Within r²SCAN, a (100) slab of Zr$_{5}$Si$_{2}$As$_{2}$ (Cmce) (remark: on (100), next to Zr) is found to have a r2SCAN dissociative adsorption energy of NH$_{3}$ (adjacent fragments) of -1.36 eV. Experiment gives Ca2SiO4 (P21/c) a density of 3.326 g/cm³ (β (larnite), single crystal, single-crystal diffraction). Within r²SCAN+rVV10, β-Ca$_{2}$SiO$_{4}$ (P2$_{1}$/c) is found to have a theoretical density of 3.37 g/cm^3, an energy above the lowest-energy combination of other phases of -20 meV atom⁻¹ and a cohesive energy (E$_{coh}$) of 6.32 eV per atom. As measured, GaI3O9 (P63) has a band gap of 3.94 eV (powder, optical measurement). GaI$_{3}$O$_{9}$ (P6$_{3}$) was studied in QSGW, where its minimum direct band gap (QSGW) equals 7.03 eV. Within evGW0 from r²SCAN, Cd$_{2}$Hg$_{2}$MgTe$_{5}$ (I$\bar{4}$m2) is found to have a lowest direct quasiparticle bandgap at the evGW₀ level of 1.25 eV. Within r²SCAN, a (11$\bar{1}$) slab of Ti$_{4}$Zr$_{12}$MgBa$_{15}$O$_{48}$ (Cm) is found to have a surface energy σ of 1.10 J m⁻². Within r²SCAN, Be$_{2}$ZnTe$_{3}$ (Imm2) is found to have a formation enthalpy of -0.49 eV per atom. Within r²SCAN+rVV10, SnTe (Pnma) is found to have a formation energy of the most stable exchange antisite pair of 2.02 eV. LuInO3 (Ibca) was studied in r²SCAN+rVV10, where its formation enthalpy equals -2.88 eV per atom. Within QSGW, In$_{2}$SrAs$_{2}$ (P6$_{3}$/mmc) is found to have a theoretical energy band gap of 0.44 eV. Within an estimate of Ce³⁺'s light (PBEsol ΔSCF and a learned potential's force constants), Sr2Hf3O8 (C2/m) is found to have a Ce(III) luminescence Stokes shift (est.) of 0.45 eV and an estimated PL linewidth of each Ce(III) doublet component at T = 300 K of 278 meV. Rh3S8 (R-3) was studied in r²SCAN, where its formation enthalpy equals -0.49 eV per atom. Within r²SCAN, Ti$_{5}$HfC$_{5}$ (C2/m) is found to have a net spin moment of 0.00 μB per atom.